Sn5MgO6 (tin magnesium oxide) in P4mm, #99, ε_biax = +0.8% in the (001) plane by PBE+D3(BJ) → theoretical E_gap 0.58 eV
MnPtAs (manganese platinum arsenide) in F-43m, #216 by PET-OMat-S (machine-learned potential) → modulus of rigidity (Hill average) 27.66 GPa, E_VRH 76.74 GPa, elastic modulus C11 139.5 GPa, elastic modulus C12 100.2 GPa, elastic modulus C44 34.77 GPa, ν (Hill average) 0.387
ε-iron by LDA → V/N 9.6 Å³ per atom; vs measured: Fe (Im-3m): volume = 11.70 Å³/atom (8 K, diffraction)
CaMgAsI in Pmm2, #25 by PBE+D3(BJ) → V/N 35.9 Å³ per atom
HfW2N3 in P2/m by PET-OMat-S (machine-learned potential) → frequency of the lowest Γ-point optical mode (negative values denote imaginary frequencies) -234.2 1/cm
Ba3Ti2SnO9 (barium titanium tin oxide) in Cmmm, #65, under 5 GPa by r²SCAN → V/N 12.9 Å³ per atom
zinc aluminate spinel by rigid-ion Morse (force field) → V/N 9.3 Å³ per atom; vs measured: volume = 9.44 Å³/atom (diffraction)
Ti-Co-Cu-Ag compound TiCoCuAg in P4mm, #99 by PBEsol → V/N 13.5 Å³ per atom
SnHfGe2 (tin hafnium germanide) in R3m, #160 by MACE-MPA-0 (machine-learned potential) → V/N 28.9 Å³ per atom
Ni-Cu-Al compound Ni2CuAl3 in P4mm, #99, under uniaxial strain of +2.4% in the [001] direction by PBEsol → unit-cell edge length a 2.997 Å, lattice parameter c 8.338 Å, volumetric mass density 5.804 g/cm^3, mean nearest-neighbour (NN) spacing 2.450 Å, minimum distance from Ni to its nearest neighbors 2.384 Å, mean lateral strain ε_lat -0.811 %
BePbS2 in P4/mmm by PET-OMat-S (machine-learned potential) (remark: without LO-TO splitting) → maximum zone-center phonon frequency (no LO-TO splitting) 262 1/cm
Ta3NbO10 (tantalum niobium oxide) in Pmm2, #25, (100)-plane biaxial strain: +2%, cell clamped out of plane by PBE → conduction-band effective mass 0.62 mₑ
Pd-Pt-Ni compound PdPt2Ni9 in P4/mmm, #123 by PBEsol (remark: doubtful: it includes the strain energy of another functional's geometry) → formation energy from the elements 0.00 eV/atom
Sn4SSeTe2, ultrathin sheet by rev-vdW-DF2 (remark: doubtful) → valence band maximum below the vacuum level 4.51 eV
GaB2AsSb2 in Imm2, #44 by PET-OMat-S (machine-learned potential) → formation energy from the elements 0.18 eV/atom
TiGeSi in C2/c, #15 by WC → DOS near E_F (about ±0.2 eV) 0.360 states/eV per atom
BaZrSe3 (barium zirconium selenide) in Pnma, #62 by rVV10 (remark: doubtful: it includes the strain energy of another functional's geometry) → formation energy from the elements -1.68 eV/atom
PbFCl-type CaFCl, (100)-plane biaxial strain: +3.6%, cell clamped out of plane by PBE → total (electronic + ionic) dielectric constant 16.8
GaBAs2 in P-4m2, on the lattice of GaBP2 by PBEsol → elastic modulus C33 268.1 GPa, elastic modulus C44 79.01 GPa, ν (Hill average) 0.321, longitudinal wave speed c_L in a polycrystal 6.530 km s⁻¹, transverse acoustic velocity v_T in polycrystalline form 3.356 km s⁻¹, θ_D from the mean sound velocity 449.1 K
SrCu2O2 in I41/amd by LDA → theoretical minimum direct band gap 1.772 eV; vs measured: band gap = 3.3 eV (tetragonal, direct)
Ge2CO2, ultrathin sheet, in-plane strain: +1.5%, biaxial by PBE0@PBE → electron affinity (EA) 5.00 eV
Ge5Se4Te in C2/m, at 0.5 GPa by r²SCAN → V/N 22.9 Å³ per atom
InGaSeTe in P-3m1, #164, (0001)-plane biaxial strain: +2%, cell clamped out of plane by optB88-vdW → E_strain 5.913 meV/atom, average in-plane stress (σ_xx + σ_yy)/2 (tensile > 0) 1.454 GPa
CsAu3Se2 (cesium gold selenide) in P-3m1, #164 by PBE → directionally averaged hole effective mass (harmonic mean) 0.646 mₑ
GaVTe4 (gallium vanadium telluride) in P2/m, #10, under uniaxial strain of -1% in the [001] direction by PW91 → magnetization M 0.00 μB/atom
TiPdNi2Si8 (titanium palladium nickel silicide) in Cmmm, #65 by PBEsol → V/N 14.5 Å³ per atom
BaSc2ZrO6 in P4/mmm by PBEsol → frequency of the lowest Γ-point optical mode (negative values denote imaginary frequencies) -292.4 1/cm
Rb4KNaAu2O2 in P4/mmm, #123, ε_biax = -4.5% in the (001) plane by CHGNet 0.3.0 (machine-learned potential) → V/N 29.9 Å³ per atom
Pt-In compound Pt2In3 in P-3m1, #164 by r²SCAN → DOS near E_F (about ±0.2 eV) 0.215 states/eV per atom
marcasite iron disulfide, ε_biax = +1% in the (001) plane by PBEsol → theoretical minimum direct band gap 1.202 eV
Hg3Zn5S8 (mercury zinc sulfide) in P3m1, #156 by LDA (remark: doubtful: it includes the strain energy of another functional's geometry) → formation energy from the elements -0.60 eV/atom
SiGeN2O in P21, +2% biaxial strain in the (100) plane, other dimensions held by PBEsol → directionally averaged hole effective mass (harmonic mean) 4.132 mₑ, E_strain 7.901 meV/atom, average in-plane stress (σ_xx + σ_yy)/2 (tensile > 0) 5.165 GPa